{"compound": "NiPd3", "space_group": "P4/mmm", "system": "(100) surface, ending in half a plane of NiPd over 2 Pd", "method": "r²SCAN", "work function [eV]": 4.64}
{"compound": "Mg2CdTeSe2(110) surface", "space_group": "Cmc21", "system": "terminated by MgSe over CdTe, from the bulk band edges", "method": "HSE06", "electron affinity [eV]": 3.75}
{"compound": "BaZn2Al2(101) surface", "space_group": "I4/mmm", "system": "terminated by a half-occupied layer of Ba over Al", "method": "r²SCAN", "surface energy [J/m2]": 0.96}
{"compound": "α-quartz silica", "system": "Hf dopant on a Si site complexed with a C dopant on an O site", "method": "HSE06", "remark": "C_O–Hf_Si(+3) has rearranged away from the named sites; C_O–Hf_Si(+3) may not be converged; the host may rearrange around C_O–Hf_Si(+3)", "net spin moment (charge +3) [μB]": 1}
{"compound": "CuScHfS4", "space_group": "Imma", "system": "Sc antisite on the Hf site, in the growth that favours it most", "method": "r2SCAN with HSE06 band edges", "formation energy with Fermi level at valence band top (charge 0) [eV]": 0.56, "formation energy with Fermi level at valence band top (charge -1) [eV]": 0.57}
{"compound": "rhombohedral LaGaO3", "space_group": "R-3c", "system": "(10-14) surface, ending in O over LaGaO, from the bulk band edges", "method": "HSE06", "electron affinity [eV]": 1.96}
{"compound": "Ag3BiCd2O6", "space_group": "C2/m", "system": "Li on Cd's site, in equilibrium with the phases into which the crystal would decompose", "method": "r2SCAN with HSE06 band edges", "remark": "further charges may be stable", "formation energy with Fermi level in mid gap [eV]": 1.24}
{"compound": "Ba2CaAl2As4", "space_group": "C2/m", "system": "K dopant on a Ba site, in the growth that favours it most", "method": "r2SCAN+rVV10 with HSE06 band edges", "formation energy with Fermi level in mid gap [eV]": -0.06}
{"compound": "K3MnCrO8", "space_group": "R3m", "system": "F dopant on an O site, site 3a at 0 0 0.87, in equilibrium with the phases into which the crystal would decompose", "method": "r2SCAN with HSE06 band edges", "remark": "further charges may be stable", "formation energy with Fermi level at valence band top (charge +1) [eV]": -0.90, "formation energy with Fermi level at valence band top (charge 0) [eV]": 0.10}
{"compound": "bismuth monotelluride", "space_group": "P-3m1", "method": "r2SCAN+rVV10", "volume [Å³/atom]": 34.9, "experiment": "volume 33.94 Å³/atom (diffraction)"}
{"compound": "zinc-blende GaAs", "space_group": "F-43m", "system": "interstitial Mo, in the growth that favours it most", "method": "r2SCAN with HSE06 band edges", "formation energy with Fermi level at valence band top (charge +2) [eV]": 2.81, "formation energy with Fermi level at valence band top (charge +1) [eV]": 3.12, "formation energy with Fermi level at valence band top (charge 0) [eV]": 3.90, "formation energy with Fermi level at valence band top (charge -1) [eV]": 5.97}
{"compound": "Ca2ScRuO6(10-1) surface", "space_group": "P21/c", "system": "terminated by O over O and O", "method": "r²SCAN", "tensile surface stress averaged over directions [N/m]": 1.6}
{"compound": "wolframite-type MgMoO4", "space_group": "P2/c", "system": "O vacancy, site 4g at 0.28 0.39 0.06, in the growth that favours it most", "method": "r2SCAN with HSE06 band edges", "remark": "further charges may be stable", "formation energy with Fermi level at valence band top (charge +2) [eV]": -4.03, "formation energy with Fermi level at valence band top (charge +1) [eV]": -1.18, "formation energy with Fermi level at valence band top (charge 0) [eV]": 2.37}
{"compound": "Ca2HfO4", "space_group": "Pbam", "system": "Ca_Hf–Hf_Ca double antisite, charge: 0", "method": "r²SCAN", "energy to exchange two nearby atoms [eV]": 1.33}
{"compound": "BiCuW2O8", "space_group": "P-1", "system": "N dopant on an O site, site 2i at 0.46 0.3 0.52", "method": "DD-RSH-CAM", "remark": "further charges may be stable", "transition level above valence band (0/-1) [eV]": 2.25, "transition level below conduction band (0/-1) [eV]": 0.97}
{"compound": "Bi5O7(NO3)", "space_group": "P21/c", "system": "Bi vacancy, site 4e at 0.3 0.56 0.41", "method": "r2SCAN with HSE06 band edges", "zero phonon line (electron capture at charge 0) [eV]": 2.25, "relaxation energy (electron capture at charge 0) [eV]": 1.24, "mean phonon energy (electron capture at charge 0) [meV]": 64, "classical barrier to nonradiative capture (electron capture at charge 0) [eV]": 0.20, "emission peak if radiative (electron capture at charge 0) [eV]": 1.01, "emission width at 300 K (electron capture at charge 0) [eV]": 0.72}
{"compound": "Zr5Ti7O24", "space_group": "Pc", "system": "O vacancy, site 2a at 0.06 0.34 0.33", "method": "r2SCAN with HSE06 band edges", "remark": "further charges may be stable", "zero phonon line (hole capture at charge +1) [eV]": 3.61, "relaxation energy (hole capture at charge +1) [eV]": 0.91, "mean phonon energy (hole capture at charge +1) [meV]": 67, "lower bound on the Huang Rhys factor (hole capture at charge +1)": 13.5, "classical barrier to nonradiative capture (hole capture at charge +1) [eV]": 2.02, "emission peak if radiative (hole capture at charge +1) [eV]": 2.70}
{"compound": "Ag2GaBO4", "space_group": "I-4", "system": "Co on Ga's site", "method": "r2SCAN with HSE06 band edges", "remark": "further charges may be stable", "unpaired electrons (charge +1)": 5, "unpaired electrons (charge 0)": 4}
{"compound": "ScIn(BO3)2", "space_group": "R-3", "system": "Tb dopant on an In site, in the growth that favours it most", "method": "r2SCAN with HSE06 band edges", "remark": "further charges may be stable", "formation energy with Fermi level in mid gap [eV]": 0.29}
{"compound": "Mn3Ni", "space_group": "P63/mmc", "system": "(0001) surface, ending in Mn3Ni over Mn3Ni", "method": "r²SCAN", "work function [eV]": 4.59}
{"compound": "Ni3Te2Se4(001) surface", "space_group": "C2/m", "system": "terminated by Ni over Se", "method": "r²SCAN", "work function [eV]": 5.10}
{"compound": "rhodonite (MnSiO3)", "space_group": "P-1", "system": "Mn and Si on each other's sites, charge: 0", "method": "r2SCAN+U", "remark": "ends as another defect, in which an exchanged atom lies far from the site that it was given", "energy to exchange two nearby atoms [eV]": 1.22}
{"compound": "Dy2NiSn6(110) surface", "space_group": "Cmmm", "system": "terminated by Sn over Dy", "method": "r²SCAN", "tensile surface stress averaged over directions [N/m]": 1.4}
{"compound": "LiCa2C3H", "space_group": "P4/mbm", "system": "(110) surface, ending in Li2H2 over Ca", "method": "r²SCAN", "work function [eV]": 2.31}